Calculated properties

Calculations on C1 Co6 Ti2 (space group Fm-3m) with r2SCAN meta-GGA yield a mean atomic volume of 10.6 A^3/atom. Calculations on Cu1 Ni1 Pt1 Sn1 (space group Pmmm) with r2SCAN meta-GGA yield a mean atomic volume of 14.3 A^3/atom. With r2SCAN meta-GGA, we obtain for La3 Pd2 Rh2 Sn4 (space group Immm) a mean atomic volume of 24.2 A^3/atom. Calculations on C5H6N10O (space group P-1) with r2SCAN+rVV10 yield a mean atomic volume of 9.1 A^3/atom. As measured, C5H6N10O (P-1) has a volume of 9.53 Å³/atom (170 K, diffraction). Calculations on Sr3In3Sn8 (space group Immm) with r2SCAN meta-GGA yield a mean atomic volume of 30.2 A^3/atom. With r2SCAN meta-GGA, we obtain for Ge1 Mg1 Ru1 (space group Pnma) a mean atomic volume of 16.3 A^3/atom. Calculations on Fe1 N3 Np2 (space group Immm) with r2SCAN meta-GGA yield a mean atomic volume of 12.9 A^3/atom. Calculations on Ca3Ni2Sn3 (space group Cmcm) with r2SCAN meta-GGA yield a mean atomic volume of 23.2 A^3/atom. Calculations on Ca2 O6 Ru1 Y1 (space group Pc) with r2SCAN meta-GGA yield a mean atomic volume of 12.6 A^3/atom. Calculations on Cu1 Mg2 N1 (space group Cmcm) with r2SCAN meta-GGA yield a mean atomic volume of 13.5 A^3/atom. Calculations on Fe2RhAu (space group Pmmm) with r2SCAN meta-GGA yield a mean atomic volume of 14.2 A^3/atom. With r2SCAN+U, we obtain for Cu2 Ni1 O6 Pa1 (space group C2/c) a mean atomic volume of 11.0 A^3/atom. With r2SCAN+U, we obtain for Ni1 O6 Sr3 Tl1 (space group C2/c) a mean atomic volume of 13.9 A^3/atom. With r2SCAN meta-GGA, we obtain for Al4 W1 (space group Cm) a mean atomic volume of 15.8 A^3/atom. Calculations on Br2 I2 Pa1 (space group Pbam) with r2SCAN+rVV10 yield a mean atomic volume of 39.7 A^3/atom. With r2SCAN meta-GGA, we obtain for Pt1 Sr2 Zn1 (space group P21/m) a mean atomic volume of 28.6 A^3/atom.